Simulation summary

When 4H-silicon carbide [P6_3mc] (-2% uniaxial strain along [0001]) is calculated with r2SCAN meta-GGA, the theoretical direct band gap is 3.842 eV. Experiment gives unstrained SiC (3C, F-43m) a smallest direct gap of 6.0 eV (298 K).
When CTiO4 [Cmmm] is calculated with MACE-MPA-0 (machine-learned potential), the average volume per atom is 8.6 Å³ per atom.
When Cs2Pb2Br3Cl3 [R-3m] (+2% biaxial strain in the (0001) plane, other dimensions held) is calculated with HSE06@PBE, the theoretical direct band gap is 2.393 eV. As measured, unstrained CsPbBr1.5Cl1.5 (alloy, Pnma) has a band gap of 2.72 eV.
When WNbS4 [P-6m2] is calculated with DFT-LDA, the average volume per atom is 17.6 Å³ per atom.
When Zn3SSeTe [P3m1] is calculated with B3LYP, the theoretical direct band gap is 1.565 eV.
When K3ZnH5 [I4/mcm] (-0.75% biaxial strain in the (001) plane) is calculated with PET-MAD-S 1.6 (machine-learned potential), the average volume per atom is 16.9 Å³ per atom. In experiments on unstrained K3ZnH5 (I4/mcm), the volume is 17.83 Å³/atom (diffraction).
When HgZn5Se6 [Pm] (+1% biaxial strain in the (001) plane) is calculated with DFT-LDA, the average volume per atom is 23.1 Å³ per atom.
When α-CsPbI3 [Pm-3m] is calculated with DFT (PBE), the unit-cell parameter a is 6.398 Å, the density ρ is 4.569 g/cc, the avg. NN distance rNN is 3.464 Å, the shortest center-to-vertex distance in the I coordination polyhedron is 3.199 Å and the maximum first-shell I–neighbour separation r_max is 3.199 Å. As measured, CsPbI3 (Pm-3m) has a = 6.289 Å (cubic perovskite).
When CuAlSe2 [R-3m] is calculated with DFT (PBEsol), the static relative permittivity is 10.8. Measurements on CuAlSe2 (I-42d) find a static permittivity of 8.28 (in the basal plane, polarised infrared reflectivity).
When TiNiCuLi [P4mm] is calculated with DFT (PBE), the density ρ is 5.401 g/cc, the avg. NN distance rNN is 2.545 Å, the unit-cell parameter a is 3.010 Å, the cell length c is 6.009 Å and the average Li-site bond length (14 nearest neighbors) is 2.797 Å.
We ran r2SCAN meta-GGA on B1 zirconium carbide (remark: without LO-TO splitting) and found that its ω_max(Γ) is 405 1/cm. Experiment gives it a zone-centre TO phonon of 13 THz (zone-centre optical mode, TO and LO not distinguished).
When HfZrTi2O8 [C2/m] (-1.5% uniaxial strain along [001]) is calculated with CHGNet 0.3.0 (machine-learned potential), the average volume per atom is 11.8 Å³ per atom.